DFT results

At the PBE0@PBE level, CaMg<sub>2</sub>Sb<sub>2</sub> (P-3m1, no. 164) (+2.4% biaxial strain in the (10-10) plane) shows a calculated minimum direct band gap of 2.716 eV.
According to r²SCAN, YLuSi<sub>2</sub>O<sub>7</sub> (C2, no. 5) has a ΔE<sub>f</sub> of -3.5 eV per atom.
According to MACE-MPA-0 (machine-learned potential), BaCoPtAs2 (I-4m2) (remark: not the ground state) has a Hill-averaged shear modulus G<sub>H</sub> of 22.83 GPa, a Young's modulus E in the Hill approximation of 60.01 GPa, a C<sub>11</sub> of 112.7 GPa, a C<sub>12</sub> of 20.84 GPa, a C<sub>13</sub> of 45.20 GPa and a C<sub>33</sub> of 54.90 GPa.
According to r²SCAN, GeZrO3 (Pm-3m) has a ΔE<sub>f</sub> of -2.2 eV per atom.
At the Stillinger-Weber (force field) level, 6H-ZnS (P6<sub>3</sub>mc, no. 186) (-4.5% uniaxial strain along [0001]) shows a cell volume per atom of 20 Å³ per atom. Measurements on unstrained ZnS (16-layer polytype, P63mc) find a volume of 19.78 Å³/atom (diffraction).
At the GGA-PBEsol level, GeSi<sub>3</sub>O<sub>8</sub> (Immm, no. 71) (+1.5% biaxial strain in the (010) plane) shows a maximum first-shell bond length around silicon of 1.902 Å and an out-of-plane strain ε<sub>⊥</sub> for the (010) orientation of -0.494 %.
At the PBE+SOC level, CdSiSb2 (P4/mmm) (remark: doubtful) shows a Fermi-surface average of v<sub>F</sub> of 9.052 10⁵ m/s.
According to PET-OMat-S (machine-learned potential), Mn<sub>2</sub>STe (P3m1, no. 156) (at 1.5 GPa) has a cell volume per atom of 25 Å³ per atom.
At the revTPSS level, RuWCN (P6<sub>3</sub>mc, no. 186) shows a calculated band-gap energy of 0.0 eV.
At the PBE0 level, InAlN2 (P3m1) (+0.5% biaxial strain in the (0001) plane) shows a calculated band-gap energy of 2.6 eV. In experiments on Al0.5In0.5N (alloy, wurtzite, P63mc), the optical gap is 2.56 eV (film, sputtered on sapphire, degenerate n-type 10^20-10^21 cm-3, Burstein-Moss shifted).
According to GGA-PBEsol, ScAlO<sub>3</sub> (I4/mcm, no. 140) has a calculated band-gap energy of 2.8 eV.
According to GGA-PBEsol, Ti2W5 (Fmmm) has a ΔE<sub>f</sub> of 0.0 eV per atom.
At the PBE+D3(BJ) level, 2H-WSSe shows a cell volume per atom of 19 Å³ per atom.
At the LDA level, PbSnBi2 (R3m) (at 2 GPa) shows a lattice parameter a of 4.205 Å, a calculated density of 10.32 g cm⁻³, a nearest-neighbor distance averaged over all atoms of 3.089 Å, a shortest Bi–neighbor distance in the first coordination shell of 3.077 Å, a maximum first-shell bond length around bismuth of 3.184 Å and a ΔV/V<sub>0</sub> of -3.709 %.
At the r²SCAN level, Pt<sub>3</sub>NiGe<sub>2</sub>Si<sub>2</sub> (Pm, no. 6) (+4.5% shear strain between [010] and [100]) shows an electronic density of states near the Fermi level (within about 0.2 eV) of 0.266 states/eV per atom.
According to WC+SOC, a sheet of TiSnSSe3 (+3% uniaxial strain along a shortest lattice vector) has an electronic density of states near the Fermi level (within about 0.2 eV) of 0.264 states/eV per atom.
According to GGA-PBE, Sr2RuSnO6 (C2/m) (+3% uniaxial strain along [001], other dimensions held) (remark: doubtful) has an elastic strain energy of 8.919 meV per atom.
At the GGA-PBE level, Ge<sub>3</sub>HfSn<sub>2</sub>S<sub>9</sub> (Cmmm, no. 65) (remark: doubtful) shows an electronic density of states near the Fermi level (within about 0.4 eV) of 0.331 states/eV per atom.
According to revPBE, LiBiO<sub>3</sub> (R-3, no. 148) has a cell volume per atom of 14 Å³ per atom.
At the GGA-PBEsol level, Ga<sub>3</sub>AsSb<sub>2</sub> (Cm, no. 8) (Imm2 order) shows a cell volume per atom of 27 Å³ per atom.
At the GGA-PBEsol level, NaCuCdTe<sub>2</sub> (P-4m2, no. 115) shows a lowest zone-center optical phonon frequency (negative if imaginary) of 38.65 cm^-1.
At the SevenNet-l3i5 (machine-learned potential) level, Cd6Te5Se (P31m) (+2.4% biaxial strain in the (0001) plane) shows a cell volume per atom of 36 Å³ per atom.
At the MACE-MPA-0+D3(BJ) (machine-learned potential) level, 1T-HfS<sub>2</sub> (P-3m1, no. 164) (+2% uniaxial strain along [1-100], other dimensions held) shows an elastic strain energy of 4.015 meV per atom and a uniaxial tensile stress (negative in compression) of 2.934 GPa.
According to GGA-PBE, Lu4Mn13C4 (Cmmm) has a lattice parameter a of 11.92 Å, a cell parameter along the b axis of 12.52 Å and a length of lattice vector c of 3.820 Å.